compound, symmetry, case, functional, remark, volume [Å³/atom], experimental value
MoTiS₄, P6̄m2, -, LDA, -, 17, -
Al₂CuB₆, R3̄m, -, MACE-MPA-0 (machine-learned potential), -, 8, -
AlNaSi, P4/nmm, +0.5% biaxial strain in the (110) plane, GGA-PBE, -, 21, unstrained AlNaSi (P4/nmm): volume 21.03 Å³/atom (diffraction)
Al₅GaN₄As₂, P3m1, +3% biaxial strain in the (0001) plane, GGA-PBE, -, 15, -
indium antimonide (InSb), Pa3̄, -, revPBE, -, 34, InSb (F-43m): volume 34.12 Å³/atom (diffraction)
Zr₂SrBaO₆, R3m, +1.5% biaxial strain in the (0001) plane, MACE-MPA-0 (machine-learned potential), -, 15, -
Al₂Nb₃TiC₂, P3̄m1, +2% biaxial strain in the (0001) plane, PET-OMAD-S (machine-learned potential), -, 15, -
MoTaN₂, P3̄m1, -, r²SCAN, -, 10, -
Co3PtSi4, R3, -, PET-OMat-S (machine-learned potential), -, 12, -
tetragonal lead titanate, -, +1% biaxial strain in the (001) plane, PET-MAD-S 1.6 (machine-learned potential), doubtful: it relaxed to a cell whose proportions differ from the given one's by over 8%, 13, "unstrained PbTiO3 (P4mm): volume 12.67 Å³/atom (158 K, diffraction)"
6H-zinc sulfide, P6₃mc, -3% uniaxial strain along [0001], LDA, -, 18, "unstrained ZnS (8-layer polytype, P63mc): volume 19.71 Å³/atom (diffraction)"
Pt₂Co₂SiGe, P6̄m2, -, GGA-PBEsol, -, 13, -
ordered W₀.₂₅Mo₀.₇₅S₂, Pmm2, +3% biaxial strain in the (010) plane, GFN1-xTB (tight binding), doubtful: it relaxed to a cell whose proportions differ from the given one's by over 8%, 18, -
AlTi₆SiC₄, P6̄m2, at 4 GPa, GGA-PBE, -, 12, -
cupric oxide (CuO), Cmce, -2.4% biaxial strain in the (001) plane, rev-vdW-DF2, -, 10, unstrained CuO (C2/c): volume 9.85 Å³/atom (diffraction)
zinc-blende gallium arsenide, F4̄3m, +1.5% biaxial strain in the (001) plane, GFN1-xTB (tight binding), -, 24, unstrained GaAs (F-43m): volume 22.59 Å³/atom (diffraction)
PbCl2-type thorium dioxide, -, -, SevenNet-l3i5 (machine-learned potential), -, 14, ThO2 (Fm-3m): volume 14.57 Å³/atom (diffraction)
PtCo2Si6, Immm, -, PET-OMat-S (machine-learned potential), -, 14, -
Pb3SSe2, I4/mmm, -, GGA-PBE, -, 29, -
akimotoite (magnesium metasilicate), R3̄, -, MACE-MPA-0+D3(BJ) (machine-learned potential), -, 9, volume 8.75 Å³/atom (diffraction)
cubic lead fluoride, -, -, PET-OMAD-S (machine-learned potential), -, 17, volume 18.02 Å³/atom (diffraction)
NiAl, C2/m, -, PET-MAD-S 1.6 (machine-learned potential), -, 12, NiAl (Pm-3m): volume 11.96 Å³/atom (diffraction)
ordered Na₀.₅Li₀.₅S, P6₃/mmc, +2.25% biaxial strain in the (0001) plane, r²SCAN, -, 20, -
Co3Ni4Ag, P2/m, -, SevenNet-0 (machine-learned potential), -, 12, -
ZrHfSr₂O₆, Amm2, -, PET-OMat-S (machine-learned potential), -, 14, -
FeBa₂TeO₆, P4/mmm, P4/mmm order with 33% unlike pairs, MACE-MPA-0 (machine-learned potential), -, 15, -
Al₂Ga₃As₄Sb, R3m, -, PET-MAD-S 1.6 (machine-learned potential), -, 24, -
aluminum nitride (AlN), P6₃/mmc, -, LDA, -, 15, AlN (P63mc): volume 10.43 Å³/atom (diffraction)
AlCrTiC, P3m1, +1.5% uniaxial strain along [0001], SevenNet-0 (machine-learned potential), -, 13, -
ZnMg₃SeTe₃, R3m, -, GGA-PBE, -, 31, -
CsCl-type rubidium iodide, Pm3̄m, -2% biaxial strain in the (001) plane, r²SCAN, -, 42, unstrained RbI (Fm-3m): volume 49.47 Å³/atom (diffraction)
CoCuAl2, P4/mmm, -, GGA-PBE, -, 12, -